Calculated properties

| crystal | symmetry | case | theory | remark | result | measured |
|---|---|---|---|---|---|---|
| tetragonal zircon bismuth vanadium tetraoxide | - | +1.5% biaxial strain in the (001) plane | PET-OMAD-S (machine-learned potential) | without LO-TO splitting | highest phonon wavenumber at q = 0 (without LO–TO splitting) 836 cm^-1 | unstrained BiVO4 (I41/amd): highest zone-centre phonon = 858 cm⁻¹ (Raman) |
| Al2HfN2 | C2/m, #12 | - | BEEF-vdW | - | electronic DOS in a window of about ±0.4 eV centered on the Fermi energy 0.299 states/eV per atom | - |
| InGaSTe | P-3m1, #164 | -1% biaxial strain in the (0001) plane | rVV10 | - | calculated bandgap 0.00 eV | - |
| VTa3 | P4/mmm, #123 | on the lattice of VW3 | MS2 | - | electronic DOS in a window of about ±0.2 eV centered on the Fermi energy 1.348 states/eV per atom; avg. Fermi velocity v_F 4.933 10⁵ m/s | - |
| SrIr2As2 | I4/mmm, #139 | - | PET-OMAD-S (machine-learned potential) | - | bulk elastic modulus 84 GPa | - |
| D03-ordered triiron aluminide | - | - | PBEsol+DMFT | - | maximum dynamically screened moment of a d shell in the paramagnetic state 2.298 μ_B; highest instantaneous on-site magnetic moment of the d electrons 2.599 μ_B | - |
| SnGeSi3 | R3m, #160 | - | vdW-DF3-opt1 | - | calculated bandgap 0.00 eV | - |
| WMo2 | P-1, #2 | +1.5% biaxial strain in the (010) plane | r²SCAN | - | electronic DOS in a window of about ±0.2 eV centered on the Fermi energy 0.521 states/eV per atom; strain energy 10.46 meV/atom; half-trace of the in-plane stress tensor (compression negative) 7.035 GPa | - |
| MgAgPdZn | F-43m, #216 | - | PBEsol | - | electronic DOS in a window of about ±0.2 eV centered on the Fermi energy 0.323 states/eV per atom; avg. Fermi velocity v_F 11.01 10⁵ m/s; G_Hill 28.64 GPa; polycrystalline Young's modulus (Hill) 79.13 GPa; elastic stiffness constant C11 120.3 GPa; elastic stiffness constant C12 106.9 GPa | - |
| KSbS2 | C2/c, #15 | -0.75% uniaxial strain along [010] | r²SCAN | - | lattice parameter along the a axis 8.891 angstrom; unit-cell parameter b 9.132 angstrom; c-axis length 6.908 angstrom; crystal density 3.142 g/cm^3; mean nearest-neighbour (NN) spacing 2.634 angstrom; minimum distance from S to its nearest neighbors 2.438 angstrom | KSbS2 (C2/c): a = 8.75, b = 8.98, c = 6.84 Å (on the paper's own axes); unstrained KSbS2 (C2/c): density = 3.19 g/cm³ (direct density measurement) |
| HfPtO4 | I41md | on the lattice of GePtO4 | PBEsol | - | calculated bandgap 1.55 eV | - |
| In4GaP4As | I-4m2, #119 | at 1 GPa | rMS-RPBEl | - | volume per atom 25.3 A^3/atom | - |
| Sc6Co3IrSn2 | I4mm, #107 | - | SevenNet-0 (machine-learned potential) | - | formation energy from the elements -0.62 eV/atom | - |
| BaLaZn2Si2 | P-3m1, #164 | -1% biaxial strain in the (0001) plane | r²SCAN | - | electronic DOS in a window of about ±0.2 eV centered on the Fermi energy 0.531 states/eV per atom; strain energy 2.342 meV/atom; half-trace of the in-plane stress tensor (compression negative) -1.560 GPa | - |
| Cd8SeTe7 | P-4m2 | - | r²SCAN | - | hole effective mass m_h* harmonically averaged over directions 0.210 mₑ | - |
| Tl2GeSeTe | P21/m, #11 | - | SCAN+rVV10 | doubtful: it includes the strain energy of another functional's geometry | formation energy from the elements -0.24 eV/atom | - |